[GW (G0W0@PBE)] Al4SbAs2P (space group P-42m): computed VBM–CBM gap = 1.16 eV
[GGA-PBE] GaNbO4 (gallium orthoniobate) (space group C2/m), (110) surface plane, 10.8 Å thick: computed VBM–CBM gap = 3.36 eV
[GGA-PBE] IrNiSi2, (010) film, about 12 Å thick (on the ordered crystal's own axes), with Pd for the outermost Ir: computed VBM–CBM gap = 0.00 eV
[GGA-PBE] NiH (nickel monohydride) (space group Fm-3m): computed VBM–CBM gap = 0.00 eV
[GGA-PBE] face-centered cubic copper(111) surface, 4.2 Å thick: computed VBM–CBM gap = 0.00 eV; vs experiment: bulk Cu (Fm-3m): band gap 0 eV (a metal, no gap)
[HSE] CaZrTe3 (space group Pnma): computed VBM–CBM gap = 0.45 eV
[mBJ] CsRbSnI6 (space group F-43m): computed VBM–CBM gap = 0.58 eV
[GGA-PBEsol] ordered Li2Si0.5Ge0.5O3 (space group Cm): computed VBM–CBM gap = 4.16 eV
[DFT-LDA] AgP2VSe6 (space group C2) (remark: doubtful: the cells may differ in a second way, such as a distortion that only some of them made, so their differences needn't come from the stated change): computed VBM–CBM gap = 0.00 eV
[GGA-PBEsol] YNbO4 (space group P2/c), (010) surface, 10.8 Å film: computed VBM–CBM gap = 3.17 eV; vs experiment: bulk YNbO4 (monoclinic fergusonite, C2/c): band gap 4.55 eV (powder, UV-vis diffuse reflectance)
[DFT-LDA] NiBr2 (nickelous bromide) (space group R-3m), 2D slab, thickness of 2 layers: computed VBM–CBM gap = 0.33 eV; vs experiment: NiBr2 (R-3m): band gap 3.4 eV (film, 1 layer, 6 K, constant-current STS)
[HSE06@PBE] Rb2PdC2(11-20) surface (space group P-3m1), 8.0 Å thick: computed VBM–CBM gap = 1.80 eV; vs experiment: Rb2PdC2 (P-3m1): optical gap 2.77 eV (at the absorption edge's inflection point, at an unstated temperature, by diffuse reflectance, on a powder)
[GGA-PBE] BaCdSbF (space group P4/nmm): computed VBM–CBM gap = 0.31 eV
[GGA-PBEsol] KI (potassium iodide) (space group Fm-3m), (001) surface plane, 7.0 Å thick: computed VBM–CBM gap = 4.08 eV; vs experiment: bulk KI (Fm-3m): band gap 6.17 eV
[HSE06@PBE] MoSe2, sheet: computed VBM–CBM gap = 2.07 eV
[GGA-PBE] LaY2AlO6 (space group Cmc21): computed VBM–CBM gap = 4.48 eV
[GGA-PBEsol] Sc2AlN3(100) surface (space group Cmc21), 5.3 Å thick: computed VBM–CBM gap = 0.86 eV
[GGA-PBEsol] BaSeS3(100) surface (space group P21/m), 10.9 Å thick: computed VBM–CBM gap = 1.12 eV
[GGA-PBEsol] tetragonal zirconium(IV) oxide(100) surface, 9.1 Å thick: computed VBM–CBM gap = 2.89 eV; vs experiment: bulk ZrO2 (tetragonal, P42/nmc): band gap 5.8 eV
[HSE] elemental silicon-XII: computed VBM–CBM gap = 0.22 eV; vs experiment: Si (Fd-3m): band gap 1.11 eV (indirect)
[r²SCAN] Zr3RuW2Si3, (010)-oriented film, thickness ≈ 12 Å, indexed as {10-10} in the underlying hexagonal cell, Pt substituted for the outermost Si: computed VBM–CBM gap = 0.00 eV
[PBE+D3(BJ)] Cu3Bi2 (space group P-3m1): computed VBM–CBM gap = 0.00 eV
[r²SCAN] wurtzite InSb (space group P63mc): computed VBM–CBM gap = 0.32 eV; vs experiment: InSb (ZnS type, F-43m): band gap 0.17 eV (298 K)
[rev-vdW-DF2] HfTaSi(010) surface (space group Ima2), 12.6 Å thick: computed VBM–CBM gap = 0.00 eV